When barium indate (space group P2_1/c) is calculated with r²SCAN, the calculated band gap is 2.44 eV. As measured, Ba2In2O5 (Ima2) has an optical gap of 2.94 eV (at an unstated temperature, by diffuse reflectance spectroscopy, on a polycrystal).
We ran MACE-MPA-0 (machine-learned potential) on Ba4SiGeTe4Se4 (space group Pm) and found that its volume is 35.6 Å³/atom.
When Cd2Hg2SeTe3 (space group Fmm2) is calculated with r²SCAN, the volume is 33.8 Å³/atom.
We ran HISS on ScZnSe2 (space group R-3m) (remark: without LO-TO splitting) and found that its highest zone-center phonon is 292 cm-1.
When PtSSe (space group Pmn2_1) is calculated with r²SCAN+rVV10 (remark: without LO-TO splitting), the highest zone-center phonon is 328 cm-1.
When Sn2Cu2Ni3Co (space group Fmmm) is calculated with MACE-MPA-0 (machine-learned potential), the volume is 13.3 Å³/atom.
We ran HSE on Ti3Zr (space group Cmmm) and found that its calculated band gap is 0.00 eV. Experiment gives Ti0.75Zr0.25 (alloy, α (hcp), P63/mmc) a band gap of 0 eV (a metal, no gap).
We ran MACE-MPA-0 (machine-learned potential) on CuRhZr4 (space group Cmmm) and found that its shear modulus (Hill average) is 50.17 GPa, its Young's modulus (Hill average) is 134.3 GPa, its Poisson's ratio (Hill average) is 0.338, its longitudinal speed of sound in a polycrystal is 5.199 km/s, its transverse speed of sound in a polycrystal is 2.572 km/s and its elastic Debye temperature is 319.9 K.
When TlAt (space group Fm-3m) is calculated with GGA-PBEsol, the volume is 42.6 Å³/atom.
We ran GGA-PBEsol on Au2MgGeO4 (space group I-4) and found that its lowest optical phonon at the zone centre (negative if imaginary) is -126.4 cm⁻¹.
When Ag2CuC3N3S3 (space group Cm) (biaxial ε∥ = +1.2%, (001) plane) is calculated with BEEF-vdW, the volume is 22.4 Å³/atom.
We ran HSE on Ga2Au2Y (space group I4/mmm) and found that its density of states within about 0.2 eV of the Fermi level is 0.392 states/eV per atom.
We ran HSE on AlGa2AgY (space group F222) and found that its volume is 19.1 Å³/atom.
When rock-salt tin monotelluride (space group Fm-3m) (-2.25% strain along [001], no Poisson relaxation) is calculated with vdW-DF3-opt1 (remark: without LO-TO splitting), the highest zone-center phonon is 48 cm-1. Experiment gives unstrained SnTe (rock salt, Fm-3m) a zone-centre TO phonon of 3.2 meV (4 K).
When silicon carbide (space group Imm2) (at 15 GPa) is calculated with r²SCAN, the lowest optical phonon at the zone centre (negative if imaginary) is 252.0 cm⁻¹, the mean lattice thermal conductivity at 300 K is 300.6 W/(m K) and the mean lattice thermal conductivity at 300 K with a single isotope of each element is 332.3 W/(m K). When SiC (α, P63mc) at ambient pressure is measured, the thermal conductivity is 490 W/(m K) (300 K).
When GaV2C MAX phase (biaxial ε∥ = +3%, (0001) plane) is calculated with GGA-PBEsol (remark: without LO-TO splitting), the highest zone-center phonon is 691 cm-1.
We ran DFT-LDA on RbCsBr2F2 (space group I4mm) (at 3 GPa) and found that its volume is 24.3 Å³/atom.
We ran GGA-PBEsol on Zn4MgS5 (space group I-4m2) and found that its elastic Debye temperature is 347.4 K.
We ran HSE03+SOC on Mn2V3TaTi4 (space group Amm2) (+3% strain along [100], no Poisson relaxation) and found that its calculated band gap is 0.00 eV.
We ran HSE on GaAu3Ca2 (space group Pmm2) and found that its formation energy is -0.67 eV/atom.
We ran WC on LiKSeO4 (space group F-43m) and found that its electron effective mass is 0.70 m_e.
When Sr3V2O8 (space group R-3m) is calculated with r²SCAN+SOC, the volume is 14.1 Å³/atom. In the lab, it shows a volume of 14.10 Å³/atom (diffraction).
We ran GGA-PBEsol on Ca6ZrSe2S6 (space group Fm-3m) (remark: without LO-TO splitting) and found that its highest zone-center phonon is 297 cm-1.
When Nb2ScB6 (space group P6/mmm) is calculated with PET-OMAD-S (machine-learned potential), the volume is 9.2 Å³/atom.
When Mg3SSe2 (space group Immm) (biaxial ε∥ = -2%, (001) plane) is calculated with DD-RSH-CAM, the calculated band gap is 2.97 eV.
We ran SevenNet-l3i5 (machine-learned potential) on MoNb2O8 (space group P1) (biaxial ε∥ = +0.8%, (001) plane) and found that its energy relative to the unstrained cell is 1.014 meV/atom and its mean in-plane stress, positive in tension is 1.345 GPa.
We ran MACE-MPA-0 (machine-learned potential) on scandium niobate (space group C2/m) (biaxial ε∥ = +2.4%, (001) plane) and found that its energy relative to the unstrained cell is 14.58 meV/atom and its mean in-plane stress, positive in tension is 6.564 GPa.
We ran r²SCAN+SOC on ZnRuNbHf (space group I4/mmm) and found that its formation energy is -0.27 eV/atom.
When 1T-tin(IV) selenide (space group P-3m1) (under uniaxial strain of +3% in the [11-20] direction) is calculated with r²SCAN+D3(BJ), the volume is 26.6 Å³/atom. Experimentally, unstrained SnSe2 (P-3m1) has a volume of 25.64 Å³/atom (diffraction).
We ran r²SCAN+SOC on AuIn3Sb2Te2 (space group P-4m2) (on the lattice of AgIn3Sb2Te2) and found that its calculated band gap is 0.00 eV.
When AgMg2BaGe (space group I4mm) is calculated with vdW-DF-C09 (remark: doubtful: it includes the strain energy of another functional's geometry), the formation energy is -0.43 eV/atom.
We ran GGA-PBEsol on Au5Y (space group F-43m) and found that its volume is 18.9 Å³/atom.